Computed values

Ta4Cu3Be2Al3 (No. 38) / DFT (PBE) / total magnetic moment per atom: 0.00 μB per atom
Sr2SbTe (C2/m) / DFT (r2SCAN) / cell volume per atom: 36.5 Å^3/atom
Na6HgO3 (No. 166) / DFT (r2SCAN) / calculated minimum direct band gap: 0.41 eV
LaGdAu (I4mm) / DFT (r2SCAN) / bulk elastic modulus: 55 GPa
MnFeO4 (I41md), transition: Curie / r2SCAN+U fit to orders, Monte Carlo / T_C from J_ij fitted to energies of spin configurations: 428 K
LiMo3S3 (P63/m) / DFT (r2SCAN) / crystal density: 4.54 g/cm3 / signed distance to the hull of all other phases (positive above): 78 meV atom⁻¹ / E_coh: 4.73 eV per atom
Mg2NiH4 (I-42m) / DD-r2SCANH / calculated band gap E_g: 1.01 eV; vs observed: Mg2NiH4 (low-temperature monoclinic, C2/c): band gap = 1.68 eV (powder, resistivity and reflection)
CsCo2(PO4)2 (I-4) / DFT (r2SCAN) / cell volume per atom: 19.1 Å^3/atom
LiIrH8 (No. 86) / DFT (r2SCAN) / calculated minimum direct band gap: 5.31 eV
KCrO2 (No. 227) / r2SCAN+U / total magnetic moment per atom: 0.75 μB per atom
SmIr2P2 (No. 152) / DFT (r2SCAN) / crystal density: 10.93 g/cm3 / signed distance to the hull of all other phases (positive above): 48 meV atom⁻¹ / electronic DOS g(E_F): 0.67 per eV per atom
Zr2MnIrSi2 (No. 26) / DFT (r2SCAN) / ΔH_f: -1.00 eV per atom
Mn2BeAl (No. 225) / DFT (r2SCAN) / max. atomic moment: 3.22 Bohr magnetons / magnetisation μ_0M: 1.49 T / absolute value of the spin polarization at E_F: 10 % / energy of the lowest non-ferromagnetic order relative to the ferromagnetic state: 26 meV per magnetic atom
Cu5Co3O8 (No. 166) / DFT (r2SCAN) / total magnetic moment per atom: 0.00 μB per atom
Cs3RbI4 (No. 229) / hybrid DFT (HSE06) / calculated minimum direct band gap: 4.52 eV
LaOsSi (No. 62), without spin polarization / DFT (r2SCAN) / crystal density: 10.18 g/cm3 / E_coh: 6.15 eV per atom / electronic DOS g(E_F): 0.702 per eV per atom
Sr2CrTcO6 (No. 87) / r2SCAN linear response, Monte Carlo / T_C (linear response): 566 K
L10 CrPd / DFT (PBE) / cell volume per atom: 14.4 Å^3/atom
NaFe2Pt3 (P6/mmm) / DFT (r2SCAN) / total magnetic moment per atom: 1.24 μB per atom
CuCN (No. 186) / DFT (r2SCAN) / ΔH_f: 0.40 eV per atom; vs observed: CuCN (phase not stated): formation enthalpy = 96.2 kJ/mol (298 K)
Mn2Se2S (P-1) / DFT (r2SCAN) / ΔH_f: -0.80 eV per atom
Cu2AlBS4 (No. 82) / DFT (PBE) / crystal density: 3.70 g/cm3 / signed distance to the hull of all other phases (positive above): 9 meV atom⁻¹ / E_coh: 4.19 eV per atom
KNaS2O7 (C2) / hybrid DFT (HSE06) / cell volume per atom: 17.3 Å^3/atom; vs observed: KNaS2O7 (P-1): volume = 14.00 Å³/atom (diffraction)
Cs2RbCoF6 (Fm-3m) / DFT (r2SCAN) / cell volume per atom: 18.5 Å^3/atom
Mn2CoPd4 (No. 10) / DFT (r2SCAN) / cell volume per atom: 14.3 Å^3/atom
BaZn(CN)4 (No. 13) / DFT (r2SCAN) / total magnetic moment per atom: 0.00 μB per atom
Li2Ni3RuO8 (No. 6) / r2SCAN+U / cell volume per atom: 9.5 Å^3/atom
UTc2Al (No. 225) / DFT (PBE) / crystal density: 11.35 g/cm3 / signed distance to the hull of all other phases (positive above): 95 meV atom⁻¹ / E_coh: 6.09 eV per atom / electronic DOS g(E_F): 1.49 per eV per atom
Na3OsO6 (No. 4) / DFT (r2SCAN) (remark: the magnetic order is undecided) / total magnetic moment per atom: 0.10 μB per atom
BaFe2O2S2 (No. 12) / DFT (r2SCAN) / max. atomic moment: 3.25 Bohr magnetons / magnetisation μ_0M: 0.00 T / energy of the lowest non-ferromagnetic order relative to the ferromagnetic state: -494 meV per magnetic atom
Mn3Ni5Be8 (No. 139) / r2SCAN+rVV10 / total magnetic moment per atom: 0.00 μB per atom
RbGdTeS (No. 59) / r2SCAN+rVV10 / total magnetic moment per atom: 0.00 μB per atom